Simulation summary

Task: estimate the MACE-MPA-0 (machine-learned potential) result for In4NAs3 [P3m1] (1.5 GPa).
Answer: average volume per atom 25 Å³ per atom

Task: estimate the PET-OMat-S (machine-learned potential) result for Sc4Zr3TiIn4 [C2/m].
Answer: average volume per atom 22 Å³ per atom

Q: What does r2SCAN give for BaCaSbH [P-6m2]?
A: The average volume per atom is 29 Å³ per atom.

Q: What does MS-PBEl give for Mo2Ru3RhSi2 [I4mm]?
A: The average volume per atom is 13 Å³ per atom.

Task: estimate the LDA result for PdAuO2 [R-3m].
Answer: average volume per atom 14 Å³ per atom

Q: What does LDA give for Rh3P3I5Cl [P31m]?
A: The average volume per atom is 24 Å³ per atom.

Q: What does LDA give for InGa3P3Sb [P3m1] (+1.6% biaxial strain in the (11-20) plane)?
A: The average volume per atom is 23 Å³ per atom.

Q: What does PBEsol give for GaAl2Sb3 [C222]?
A: The average volume per atom is 29 Å³ per atom.

Task: estimate the LDA result for In2AlGaS4 [P1].
Answer: average volume per atom 22 Å³ per atom

Q: What does PBEsol give for YScC [P2/m] (+0.8% strain applied along the [010] axis)?
A: The average volume per atom is 20 Å³ per atom.

Task: estimate the r2SCAN+SOC result for ScPd6Sb [P4/mmm].
Answer: average volume per atom 16 Å³ per atom

Task: estimate the PBEsol result for Co4NiPtGa6 [I4/mmm] (15 GPa).
Answer: average volume per atom 11 Å³ per atom

Q: What does r2SCAN give for Zn2SnSe3S [Cm]?
A: The average volume per atom is 25 Å³ per atom.

Q: What does PBEsol give for RuIr7 [Fm-3m]?
A: The average volume per atom is 14 Å³ per atom.

Q: What does r2SCAN+D3(BJ) give for NbWS3Se [P3m1]?
A: The average volume per atom is 19 Å³ per atom.

Task: estimate the PBEsol+D3 result for InGaAl2Sb4 [P-4m2].
Answer: average volume per atom 30 Å³ per atom

Task: estimate the HSE12 result for MgZnSSe [Pmm2] (+2% (001) biaxial strain).
Answer: average volume per atom 23 Å³ per atom

Task: estimate the N12 result for InAl5PAs5 [Pmm2] (at 2 GPa).
Answer: average volume per atom 22 Å³ per atom

Task: estimate the PBEsol result for half-Heusler TiPtGe (12 GPa).
Answer: average volume per atom 16 Å³ per atom

Q: What does PET-OMAD-S (machine-learned potential) give for Ba2AuCu [R3m] (-1.2% strain applied along the [1-100] axis)?
A: The average volume per atom is 38 Å³ per atom.

Q: What does OFR2 give for Cs3RbAu2AsP [Pm]?
A: The average volume per atom is 34 Å³ per atom.

Experiment gives BiIn (P4/nmm) a volume of 29.88 Å³/atom (diffraction).
Task: estimate the r2SCAN-L result for BiIn [P4/mmm].
Answer: average volume per atom 30 Å³ per atom

Q: What does PBEsol give for Ba2SrCaS4 [P2/m] (+1.5% strain applied along the [100] axis)?
A: The average volume per atom is 28 Å³ per atom.

Q: What does r2SCAN give for Sn5GeSi3C [Cm] (0.5 GPa)?
A: The average volume per atom is 25 Å³ per atom.